{"formula": "UCuAs2", "sg": "P4/nmm", "experiment": "saturation moment per atom 0.3175 μB (single crystal, magnetisation)", "xc": "r2SCAN", "largest atomic moment [μB]": 2.38, "magnetisation [T]": 0.00, "size of the spin polarisation at Fermi level [%]": 0.0, "lead of parallel spins over the best other order [meV per magnetic atom]": -112}
{"formula": "Cs3Mo2F9", "sg": "P6_3/mmc", "xc": "r2SCAN+U", "largest atomic moment [μB]": 1.59, "magnetisation [T]": 0.00, "lead of parallel spins over the best other order [meV per magnetic atom]": -73}